DFT results

Task: estimate the r2SCAN+rVV10 result for a neutral Cd vacancy (4-fold site) in Cd2Sn3ZnO6 (space group Cm) (24-atom cell).
Answer: computed largest energy gap near the Fermi level 0.433 eV and computed HOMO-LUMO energy gap ΔE_HL 0.433 eV

Q: What does hybrid DFT (HSE06) give for indium-site scandium in InAl₃N₄ (space group Cmmm, #65) (1 of 4 replaced)?
A: The computed largest energy gap near the Fermi level is 4.450 eV and the computed HOMO-LUMO energy gap ΔE_HL is 4.450 eV.

Q: What does mTASK give for magnesium-site selenium in magnesium aluminate (space group I4₁/amd, #141) (1 of 4 replaced)?
A: The computed largest energy gap near the Fermi level is 3.110 eV and the computed HOMO-LUMO energy gap ΔE_HL is 3.110 eV.

Q: What does CAM-B3LYP give for iodine-site chlorine in Tl₆SI₄ (space group P4/mnc, #128) (1 of 16 replaced)?
A: The computed largest energy gap near the Fermi level is 4.763 eV and the computed HOMO-LUMO energy gap ΔE_HL is 4.763 eV.
Measurements on undoped Tl6SI4 (P4/mnc) find a band gap of 2.04 eV.

Q: What does DFT (r2SCAN) give for YScCu₂O₂Se₂ (space group P4mm, #99)?
A: The computed largest energy gap near the Fermi level is 1.388 eV and the computed HOMO-LUMO energy gap ΔE_HL is 1.388 eV.

Task: estimate the DD-RSH-CAM result for a neutral gold self-interstitial in rubidium tetrachloroaurate (space group C2/c, #15) (36-atom host supercell).
Answer: computed largest energy gap near the Fermi level 2.279 eV, net μ_spin per cell 1 μB and largest atomic spin magnetic moment 0.283 μB
Experimentally, undoped RbAuCl4 (layered ABX4 type, monoclinic, C2/c) has an optical gap of 2.37 eV (powder absorption spectroscopy).

Task: estimate the hybrid DFT (HSE06) result for MgCd₃Te₄ (space group Pmm2, #25).
Answer: computed largest energy gap near the Fermi level 1.942 eV and computed HOMO-LUMO energy gap ΔE_HL 1.942 eV

Q: What does hybrid DFT (HSE06) give for WMo2S5Te (space group P3m1)?
A: The computed largest energy gap near the Fermi level is 0.283 eV and the computed HOMO-LUMO energy gap ΔE_HL is 0.283 eV.